Simulation summary

crystal, space group, system, observed, method, remark, result
indium antimonide-I, -, -, "C44 30.2 GPa (single crystal, 300 K)", PBEsol, -, elastic tensor component C33 61.2 GPa; elastic tensor component C44 27.5 GPa; elastic tensor component C66 27.5 GPa
Zn2In2S5, R3m, -, -, PBE+D3, -, formation energy per atom -0.63 eV/atom
gadolinium nitride (GdN), No. 225, -, volume 15.62 Å³/atom (diffraction), BLYP, -, cell volume per atom 16.1 A^3/atom
rutile-type iron(II) fluoride, -, -, C33 173.2 GPa (298 K), PBE0, -, elastic tensor component C33 170 GPa; elastic tensor component C44 35.0 GPa; elastic tensor component C66 79.0 GPa
ceria (CeO2), No. 225, r2SCAN-optimized structure, "refractive index 2.2 (fluorite, infrared)", PBEsol, "on the structure from r²SCAN, of the electrons alone, at long wavelengths", refractive index n 2.80; birefringence Δn 0.000
MgCu2-type HfMo2, -, -, volume 17.90 Å³/atom (diffraction), "MACE-MPA-0 (a learned potential that was trained on PBE), at its own relaxed structure and not DFT's", -, cell volume per atom 17.9 A^3/atom
Nb2SnC MAX phase, P63/mmc, -, -, vdW-DF2, -, elastic tensor component C33 198 GPa; elastic tensor component C44 75.2 GPa; elastic tensor component C66 59.1 GPa
parawollastonite-type cadmium metasilicate, -, -, "volume 12.62 Å³/atom (293 K, diffraction)", "PET-MAD (a learned potential that was trained on r2SCAN), at its own relaxed structure and not DFT's", -, cell volume per atom 12.7 A^3/atom
beta-silver iodide, No. 186, -, band gap 2.8 eV, HSEsol, -, calculated minimum direct band gap 2.38 eV
strontium azide (Sr(N3)2), No. 70, -, -, revPBE+D3, -, cell volume per atom 15.3 A^3/atom
scheelite-type calcium molybdate, No. 88, -, highest zone-centre phonon 877 cm⁻¹ (Raman spectroscopy), r2SCANh, without LO-TO splitting, ω_max(Γ) 916 cm-1
hcp holmium, -, -, volume 31.12 Å³/atom (diffraction), PBE+D3, -, cell volume per atom 30.1 A^3/atom